Computed values

compound, symmetry, case, method, remark, result, measured
monoclinic Sc3InN4, "C2/m, #12", "biaxial ε∥ = -1.5%, (001) plane", LDA, -, calculated band gap 0.8 eV, -
orthorhombic Sr3NbRu2O9, "Cmmm, #65", "biaxial ε∥ = +2%, (001) plane", PBE, -, atomic volume 13 Å^3/atom, -
MoNi3, Pmmn, +0.75% shear strain between [010] and [001], PBEsol, -, average nearest-neighbor distance 2.475 angstrom; d_min(Ni–first shell) 2.468 angstrom; longest Ni bond length in the first coordination shell 2.560 angstrom, -
rhombohedral Co5Ga3Al2, "R-3m, #166", -, MACE-MPA-0 (machine-learned potential), -, bulk modulus K 184 GPa, -
Ba3TaZr2O9, P4/mmm, -, MACE-MPA-0 (machine-learned potential), without LO-TO splitting, top zone-centre optical mode 631 cm-1, -
orthorhombic Cr3Ge, "Cmmm, #65", -, PBEsol, -, mean density of states in a window of roughly ±0.2 eV centred on EF 0.882 states/eV per atom; mean Fermi speed 3.136 10⁵ m/s; E − E(Pm-3m) 52.87 meV atom⁻¹, -
tetragonal GdScSi4, "I-4m2, #119", -, PBEsol, -, mean density of states in a window of roughly ±0.2 eV centred on EF 0.421 states/eV per atom; spin polarisation near the Fermi level -15.26 %; largest single-site spin moment (m_max) 6.728 μ_B, -
RuCo5, Amm2, -1.5% biaxial strain in the (100) plane, PBEsol, -, calculated band gap 0.0 eV, -
cubic cerium hexaboride, "Pm-3m, #221", -, PBE, -, atomic volume 10 Å^3/atom, "volume 10.14 Å³/atom (298 K, diffraction)"
orthorhombic zinc tin nitride, "Pna2_1, #33", -, PBEsol, -, atomic volume 13 Å^3/atom, -
trigonal Ga2S2Se, "P-3m1, #164", -, LDA, -, atomic volume 21 Å^3/atom, -
trigonal WCo2Cu, "P3m1, #156", -, MACE-MPA-0 (machine-learned potential), -, GH 62.34 GPa; aggregate Young's modulus Y (VRH) 167.9 GPa; C11 310.4 GPa; C12 208.6 GPa; C13 93.51 GPa; C33 270.0 GPa, -